Computed values

Q: What does PET-MAD-S 1.6 (machine-learned potential) give for InNa2BC2 (P-6m2, no. 187)?
A: The atomic volume is 14.7 Å³ per atom.

Task: estimate the Stillinger-Weber (force field) result for wurtzite CdTe (-0.8% biaxial strain in the (0001) plane).
Answer: atomic volume 34.1 Å³ per atom
Experiment gives unstrained CdTe (F-43m) a volume of 34.01 Å³/atom (diffraction).

Q: What does GGA-PBE give for PtPd (P-3m1, no. 164)?
A: The atomic volume is 15.5 Å³ per atom.

Task: estimate the PBE+D3(BJ) result for Mo3TiS7Se (P3m1, no. 156).
Answer: atomic volume 17.8 Å³ per atom

Task: estimate the GGA-PBE result for W2N (P-31m).
Answer: atomic volume 12.5 Å³ per atom

Q: What does GFN1-xTB (tight binding) give for ordered Ge0.5Si4.5C2 (Cm, no. 8) (+1% biaxial strain in the (100) plane)?
A: The atomic volume is 15.7 Å³ per atom.

Q: What does GGA-PBEsol give for rutile-type CrO2 (started as rutile)?
A: The atomic volume is 9.3 Å³ per atom.
Measurements on CrO2 (P42/mnm) find a volume of 9.50 Å³/atom (diffraction).

Q: What does TPSS give for Nb4CN3 (Pmm2, no. 25)?
A: The atomic volume is 10.8 Å³ per atom.

Q: What does GGA-PBE give for ordered Zr0.5Ti0.5Si0.5Ge0.5 (Pmm2, no. 25)?
A: The atomic volume is 17.3 Å³ per atom.

Q: What does Stillinger-Weber (force field) give for ordered HgSe0.75S0.25 (P-43m, no. 215) (-2.4% biaxial strain in the (001) plane)?
A: The atomic volume is 26.8 Å³ per atom.

Q: What does GGA-PBE give for NdFeAgSi3 (P-6m2)?
A: The atomic volume is 16.5 Å³ per atom.

Q: What does CHGNet 0.3.0 (machine-learned potential) give for α-Ge3N4 (+1.5% biaxial strain in the (11-20) plane)?
A: The atomic volume is 12.9 Å³ per atom.

Task: estimate the GGA-PBEsol result for Ge3Sn (P3m1).
Answer: atomic volume 25.7 Å³ per atom

Q: What does MACE-MPA-0 (machine-learned potential) give for PbCu2CaSe4 (I-4, no. 82)?
A: The atomic volume is 27.6 Å³ per atom.

Task: estimate the GGA-PBE result for ordered InP0.6As0.4 (R3m, no. 160).
Answer: atomic volume 27.7 Å³ per atom

Q: What does r²SCAN give for Ca2OF2 (Cmmm, no. 65)?
A: The atomic volume is 14.4 Å³ per atom.

Task: estimate the MACE-MPA-0+D3(BJ) (machine-learned potential) result for hexagonal AlYO3 (-1.6% uniaxial strain along [1-100]).
Answer: atomic volume 11.8 Å³ per atom
In experiments on unstrained AlYO3 (P63/mmc), the volume is 12.34 Å³/atom (diffraction).

Q: What does PET-MAD-S 1.6 (machine-learned potential) give for thortveitite-type Cd2As2O7?
A: The atomic volume is 13.7 Å³ per atom.
Measurements on it find a volume of 13.55 Å³/atom (293 K, diffraction).

Task: estimate the vdW-DF-C09 result for GaBNP (P3m1, no. 156) (at 4 GPa).
Answer: atomic volume 12.2 Å³ per atom

Task: estimate the rVV10 result for ordered W0.5Mo0.5S1.25Se0.75 (P3m1, no. 156).
Answer: atomic volume 19.6 Å³ per atom

Q: What does CHGNet 0.3.0+D3(BJ) (machine-learned potential) give for alpha-NaBH4 (F-43m, no. 216)?
A: The atomic volume is 8.8 Å³ per atom.

Task: estimate the PET-OMAD-S (machine-learned potential) result for GaAlO3 (R32) (at 5 GPa).
Answer: atomic volume 8.9 Å³ per atom

Q: What does GGA-PBE give for Fe3AsO7 (R3m) (spins ferromagnetic)?
A: The atomic volume is 12.8 Å³ per atom.

Task: estimate the GGA-PBEsol result for LaPt (Cmcm).
Answer: atomic volume 24.3 Å³ per atom